At the PBEsol level, As1 Ge1 Hg2 P3 Sn1 in P1 shows a bulk elastic modulus of 67 GPa.
Measurements on unstrained BaZrO3 (cubic perovskite, Pm-3m) find a band gap of 5.3 eV. According to HSE06, cubic BaZrO3 in Pm-3m (-1% uniaxial strain along [001]) has a theoretical bandgap of 4.63 eV.
At the PET-OMAD-S (machine-learned potential) level, N2 Sc1 Y1 in Pmmm shows an enthalpy of formation of -1.94 eV per atom.
According to r2SCAN, Sr2ScLaIr in P4/mmm has a theoretical bandgap of 0.00 eV.
According to PBEsol, Ti2PdNi3Al2 in P-4m2 has an enthalpy of formation of -0.65 eV per atom.
According to r2SCAN, As4 Cu1 Zr2 in P-4m2 (under biaxial strain of +0.75% in the (001) plane) has a strain along the (001) plane normal of -0.970 %.
According to TPSS, Al1 La2 Y1 in P4mm has an electronic density of states near the Fermi level (within about 0.2 eV) of 1.126 states/eV per atom and a Fermi-surface average of vF of 2.714 10⁵ m/s.
At the LDA level, Ba2 Li1 in I4/mcm shows an enthalpy of formation of 0.04 eV per atom.
According to r2SCAN, Hg1 Pb7 Te8 in Pmmm has an enthalpy of formation of -0.43 eV per atom.
According to r2SCAN, AlB6N4P3 in R3m (+3% biaxial strain in the (0001) plane) has a theoretical bandgap of 0.42 eV.
At the HSE06 level, As1 Au1 C2 Ta4 in P-6m2 shows a theoretical bandgap of 0.00 eV.
Experimentally, unstrained LuPO4 (I41/amd) has a thermal conductivity of 11.97 W/(m K) (polycrystal, 98% dense, 293 K, from thermal diffusivity and specific heat). At the PET-OMat-S (machine-learned potential) level, zircon-type LuPO4 in I41/amd (-1.5% uniaxial strain along [001]) shows a direction-averaged lattice contribution to the thermal conductivity at 300 K of 12.42 W/m·K, an in-plane (⊥ c) lattice thermal conductivity at 300 K of 10.38 W/m·K, a κL,c(300 K) of 16.50 W/m·K and an average lattice thermal conductivity of the isotopically pure crystal at 300 K of 12.44 W/m·K.
At the PET-OMAD-S (machine-learned potential) level, Ag1 Pd1 Sc2 in P4/mmm shows a VRH shear modulus G of 34.82 GPa, an isotropic Young's modulus in the Voigt–Reuss–Hill (VRH) scheme of 93.32 GPa, a C11 of 127.6 GPa, a C12 of 82.16 GPa, a C13 of 83.70 GPa and a C33 of 121.6 GPa.
According to vdW-DF2, C1 Nb2 Pb1 in P6_3/mmc has a cell volume per atom of 18.3 Å^3/atom.
According to r2SCAN+SOC, Au2 Ga1 Ti3 in P4/mmm has an electronic density of states near the Fermi level (within about 0.2 eV) of 0.997 states/eV per atom.
At the r2SCAN+D4 level, Rb2Ca2SbBi in P4mm (+3% uniaxial strain along [100]) shows a low-frequency dielectric constant of 11.3.
According to HISS, kotulskite (PdTe) in P6_3/mmc (remark: without LO-TO splitting) has a highest Γ-point phonon frequency of 183 cm-1.
According to DD-RSH-CAM, Cd1 Mg2 Te4 Zn1 in Amm2 has a theoretical lowest direct bandgap of 2.731 eV.
According to LDA, Al1 Ga1 Mg3 O6 in R3m (remark: doubtful: it includes the strain energy of another functional's geometry) has an enthalpy of formation of -2.80 eV per atom.
According to PBEsol, Al2 Te3 in Cc (pressure: 2 GPa) has a cell volume per atom of 29.2 Å^3/atom.
In the lab, B (alpha-B, rhombohedral, R-3m) shows a bulk modulus of 224 GPa (single crystal, single-crystal XRD under pressure). At the PET-OMAD-S (machine-learned potential) level, alpha-B in R-3m (pressure: 7.5 GPa) shows a bulk elastic modulus of 216 GPa.
At the r2SCAN level, Ba1 Se4 W1 in I4_1/amd (under biaxial strain of -1% in the (001) plane) shows a strain energy of 0.965 meV atom⁻¹ and a mean in-plane normal stress in the tension-positive convention of -0.438 GPa.
At the HSE06+BSE level, Cl4 Mg1 Tl2 in C2/m shows a binding energy of the first direct exciton of 0.745 eV, an excitation energy of the lowest-lying bright excitonic state of 3.867 eV and an index of refraction at 589 nm (excitons included) of 2.199.
At the SevenNet-l3i5 (machine-learned potential) level, B1 Ba1 F1 O3 Zn1 in P-6 shows an enthalpy of formation of -2.59 eV per atom.
According to r2SCAN, Ca2 Ga1 Sc3 Te8 in Pm has a hole effective mass (harmonic mean over directions) of 0.527 mₑ.
According to PET-MAD-S 1.6 (machine-learned potential), As3 B4 Sb1 in P-43m has a direction-averaged lattice contribution to the thermal conductivity at 300 K of 287.8 W/m·K and an average lattice thermal conductivity of the isotopically pure crystal at 300 K of 331.4 W/m·K.
According to r2SCAN, La1 O1 Se2 Tl1 in Aem2 (remark: without LO-TO splitting) has a highest Γ-point phonon frequency of 436 cm-1.
At the PET-OMat-S (machine-learned potential) level, Ag1 Ge1 Hg1 Na1 S1 Se3 in P1 (under biaxial strain of +1% in the (010) plane) shows a cell volume per atom of 27.8 Å^3/atom.
At the MACE-MPA-0 (machine-learned potential) level, Al2 C1 O1 in P-4m2 shows a C44 of 113.8 GPa, a νH of 0.273, a polycrystalline longitudinal elastic wave velocity vl of 9.928 km s⁻¹, a transverse sound velocity vt of the polycrystalline aggregate of 5.545 km s⁻¹ and a Debye temperature from elastic constants of 819.5 K.
At the PBEsol+DMFT level, ilmenite-type NaMnCl3 (under biaxial strain of -3% in the (11-20) plane) shows a largest persistent d-electron local moment in the paramagnet of 4.876 μB and a largest instantaneous d-shell moment m_inst of 4.888 μB.
At the SevenNet-l3i5 (machine-learned potential) level, Br4 K2 Rb1 Tl1 in P2/m shows a cell volume per atom of 39.2 Å^3/atom.
According to MACE-MPA-0 (machine-learned potential), Ge1 Ni1 Sn2 Sr1 in I4mm has a VRH shear modulus G of 24.81 GPa, an isotropic Young's modulus in the Voigt–Reuss–Hill (VRH) scheme of 65.15 GPa, a C11 of 91.67 GPa, a C12 of 37.00 GPa, a C13 of 42.79 GPa and a C33 of 95.34 GPa.